Computed values

Calculations on the (11-20) surface of NiAs-type CoSb (P63/mmc) (9.6 Å film) with HISS yield a work function Φ of 5.15 eV. With PBEsol, we obtain for the (100) face of tetragonal CaNiSb₂ (#129) (film 8.6 angstroms in thickness) a surface energy σ of 0.73 J/m². With vdW-DF-cx, we obtain for the (110) face of cubic HfIrCoAl (#216) (film 4.3 angstroms in thickness) a calculated band gap E_g of 0.00 eV. With HSE06, we obtain for the (100) surface of CaPtAl (P4/nmm) (10.5 Å film) a DOS near E_F (about ±0.2 eV) of 0.315 states/eV per atom. Calculations on Ag substituting for In (site 1 of 2) in bixbyite In2O3 (Ia-3) (1 in 16) with HSE06 yield a calculated largest gap near E_F of 2.110 eV, a calculated E_gap (HOMO-LUMO) of 2.110 eV, a total spin magnetic moment of the cell of 2 Bohr magnetons and a maximum local spin moment of 0.734 Bohr magnetons. Experiment gives undoped In2O3 (cubic bixbyite, Ia-3) a band gap of 2.9 eV (indirect). With HSE06, we obtain for a (010)-oriented slab of WSi₂C₃ (ca. 14 Å thick, in the ordered crystal's own setting) a calculated band gap E_g of 0.00 eV. With HSE06, we obtain for orthorhombic Li₃TaNb₂Co₃Al₃ (#44) a formation energy from the elements of -0.23 eV per atom. Calculations on the (010) face of monoclinic CuGeSiP₃ (#8) (film 3.7 angstroms in thickness) with LDA yield an ionization energy of 5.42 eV. With HSE06, we obtain for substitutional Ge on the In site in orthorhombic BaCu₃InS₄ (#40) (1 in every 4 substituted) a calculated largest gap near E_F of 1.106 eV and a calculated E_gap (HOMO-LUMO) of 0.000 eV. Experiment gives undoped BaCu3InS4 (Ama2) a band gap of 2.02 eV (UV-vis diffuse reflectance). With PET-OMat-S (machine-learned potential), we obtain for orthorhombic Ti₂AgAl₃ (#65) (remark: without LO-TO splitting) a highest Γ-point phonon frequency of 328 1/cm. With r2SCAN, we obtain for substitutional O on the B site in AlB2-type YbB₂ (1 in every 36 substituted) (remark: doubtful: the result may have an error that comes from the set-up or the analysis) a mean dopant–neighbour distance over the 3 closest atoms of 2.128 Å. Calculations on the (110) face of tetragonal HfAg₄Zn₅ (#123) (film 6.5 angstroms in thickness) with HSE06 yield a DOS near E_F (about ±0.2 eV) of 0.387 states/eV per atom. With PBEsol, we obtain for the (010) surface of GaAl2AsSb2 (Cm) (6.4 Å film) a work function Φ of 4.99 eV. With PBEsol, we obtain for triclinic Ga₂NP (#1) (remark: doubtful: it relaxed to a cell whose proportions differ from the given one's by over 8%) an electron band mass of 0.10 m0. Calculations on Co4Pd8NiPt3 (R3m) with PET-OMat-S (machine-learned potential) yield a mean atomic volume of 14.2 Å^3/atom. With r2SCAN, we obtain for a neutral Ge-on-Fe antisite (site 4 of 6) in orthorhombic MnFe₁₄Ge (#65) (supercell of 32 atoms) an average outward displacement of the defect's nearest neighbors of 0.018 Å and a maximum change in position of a host atom of 0.020 Å. With PET-OMAD-S (machine-learned potential), we obtain for Al substituting for Tl in Sr2TlSbO6 (R-3) (1 in 4) a substitution energy of -5.70 eV. Calculations on the (11-20) face of rhombohedral Co₃Cu (#166) (film 3.7 angstroms in thickness) with HISS (remark: doubtful: the cells may be in different spin or electronic states, so their differences needn't come from the stated change) yield a work function Φ of 4.03 eV. Calculations on tetragonal ordered Zr₀.₅Ti₁.₅Ge (#107) with r2SCAN yield a lattice parameter along the a axis of 3.751 Å, a c-axis length of 14.67 Å, a crystal density of 6.116 g/cm^3, a mean nearest-neighbor separation of 2.698 Å and a separation of the closest pair of atoms of 2.652 Å. Calculations on the (110) surface of Se (Cmcm) (8.7 Å film) with HSE06 (remark: doubtful: it includes the strain energy of another functional's geometry) yield a surface energy σ of 0.07 J/m². In experiments on Se (P3121), the mean surface energy is 0.291 J/m² (sessile drop). With EV93, we obtain for the neutral W vacancy (4-fold site) in monoclinic ordered WVS₂.₅Te₁.₅ (#6) (supercell of 24 atoms) a DOS near E_F (about ±0.4 eV) of 0.531 states/eV per atom. With PBEsol, we obtain for the (010) face of double perovskite MgLa₂PtO₆ (film 11.3 angstroms in thickness) a surface energy σ of 1.53 J/m². Calculations on substitutional Na on the Ba site in cubic BaZrO₃ (#221) (1 in every 8 substituted) with r2SCAN+SOC yield a substitution energy of 5.23 eV. Calculations on the (11-20) face of hexagonal PbTe (#194) (film 11.2 angstroms in thickness) with r2SCAN yield an ionization energy of 4.46 eV. In the lab, PbTe (Fm-3m) shows an ionisation energy of 5 eV (photoemission threshold).